{"compound": "Sc2YSb3", "space_group": "I4/mmm", "method": "PBEsol", "volume [Å³ per atom]": 26.0}
{"compound": "ScRbTe2", "space_group": "P63/mmc", "method": "SevenNet-0 (machine-learned potential)", "lowest optical phonon at the zone centre (negative if imaginary) [cm⁻¹]": 23.79}
{"compound": "HgInLaS3", "space_group": "Cmcm", "system": "-1% uniaxial strain along [100]", "method": "r2SCAN", "longest distance from In to its first shell of neighbours [Å]": 3.204, "mean transverse strain [%]": 0.270}
{"compound": "Al4Ir2Fe", "space_group": "P42/mmc", "method": "SCAN", "remark": "doubtful: it includes the strain energy of another functional's geometry", "energy relative to the I4/mmm order [meV/atom]": 5.182}
{"compound": "Ca2AgAuAs2", "space_group": "P-6m2", "method": "r²SCAN-L", "remark": "doubtful: it includes the strain energy of another functional's geometry", "formation energy [eV per atom]": -0.84}
{"compound": "Al4Ru2PtCo", "space_group": "P4mm", "method": "r2SCAN", "lowest optical phonon at the zone centre (negative if imaginary) [cm⁻¹]": 81.13}
{"compound": "Pb4Zr3TiO12", "space_group": "P4/mmm", "system": "at 2 GPa", "method": "r2SCAN", "mean electron effective mass [electron masses]": 0.85}
{"compound": "AuSbSe", "space_group": "C2/m", "system": "at 4 GPa", "method": "r2SCAN", "volume [Å³ per atom]": 24.0}
{"compound": "Ru3Nb2Ti3", "space_group": "Cmmm", "system": "+3% shear strain between [010] and [100]", "method": "r2SCAN", "mean distance to the nearest neighbour [Å]": 2.649, "shortest distance from Ru to its first shell of neighbours [Å]": 2.646, "longest distance from Ru to its first shell of neighbours [Å]": 2.746}
{"compound": "Cd7S2Se2Te3", "space_group": "R-3m", "method": "MACE-MPA-0 (machine-learned potential)", "remark": "without LO-TO splitting", "highest zone-center phonon frequency [cm⁻¹]": 214}
{"compound": "BiSn2SbTe5", "space_group": "P1", "method": "LAK", "reflectance at 589 nm [%]": 59.96, "refractive index at 589 nm": 3.825, "extinction coefficient at 589 nm": 3.864, "refractive index at 193 nm": 1.308, "extinction coefficient at 193 nm": 1.300}
{"compound": "thallium lead iodide", "space_group": "Cmcm", "method": "r2SCAN", "volume [Å³ per atom]": 42.3, "observed": "volume = 40.81 Å³/atom (diffraction)"}
{"compound": "discandium carbide", "space_group": "P-3m1", "system": "-2.25% biaxial strain in the (0001) plane", "method": "HSEsol", "volume [Å³ per atom]": 16.9}
{"compound": "stannite copper cadmium tin sulfide", "system": "-1% uniaxial strain along [110]", "method": "HSE06", "calculated smallest direct gap [eV]": 1.261, "energy relative to the unstrained cell [meV/atom]": 0.567, "uniaxial stress, positive in tension [GPa]": -0.788, "observed": "unstrained Cu2CdSnS4 (I-42m): band gap = 1.38 eV"}
{"compound": "InSnS", "space_group": "R-3m", "method": "HSE06+D3(BJ)", "remark": "doubtful: it includes the strain energy of another functional's geometry", "formation energy [eV per atom]": -0.34}
{"compound": "4H-zinc sulfide", "space_group": "P63mc", "system": "-0.5% biaxial strain in the (11-20) plane", "method": "PET-MAD-S 1.6 (machine-learned potential)", "energy relative to the unstrained cell [meV/atom]": 0.378, "mean in-plane stress, positive in tension [GPa]": -0.647}
{"compound": "PbNiTi", "space_group": "F-43m", "system": "on the lattice of TiPtPb", "method": "LDA", "shear modulus (Hill average) [GPa]": 39.31, "Young's modulus (Hill average) [GPa]": 97.57, "elastic constant C11 [GPa]": 122.4, "elastic constant C12 [GPa]": 33.05, "elastic constant C44 [GPa]": 36.09}
{"compound": "MnAl4", "space_group": "I4/m", "method": "PBEsol", "lattice constant a [Å]": 6.227, "lattice constant c [Å]": 3.646, "density [g/cm³]": 3.826, "mean distance to the nearest neighbour [Å]": 2.633, "observed": "MnAl4 (phase not stated): density = 3.624 g/cm³ (X-ray)"}
{"compound": "Mg3TaO4", "space_group": "Cmmm", "system": "on the lattice of Mg3VO4", "method": "r2SCAN", "elastic Debye temperature [K]": 626.3}
{"compound": "C6F2N4S2", "space_group": "P21/c", "system": "at 6 GPa", "method": "rVV10", "hole mass (harmonic mean over directions) [m_e]": 2.159}
{"compound": "Fe4Ti3Si", "space_group": "Im-3m", "system": "at 15 GPa", "method": "mBEEF", "density of states within about 0.2 eV of the Fermi level [states/eV per atom]": 0.098}
{"compound": "Ru8Mo", "space_group": "I4/mmm", "method": "MACE-MPA-0 (machine-learned potential)", "shear modulus (Hill average) [GPa]": 186.4, "Young's modulus (Hill average) [GPa]": 467.9, "elastic constant C11 [GPa]": 594.5, "elastic constant C12 [GPa]": 136.2, "elastic constant C13 [GPa]": 227.5, "elastic constant C33 [GPa]": 492.8}
{"compound": "Cd3Zn2S2Te3", "space_group": "Imm2", "method": "BEEF-vdW", "hole mass (harmonic mean over directions) [m_e]": 0.200}
{"compound": "Ag2PdY3", "space_group": "P4/mmm", "method": "MS-PBEl", "density of states within about 0.2 eV of the Fermi level [states/eV per atom]": 0.677}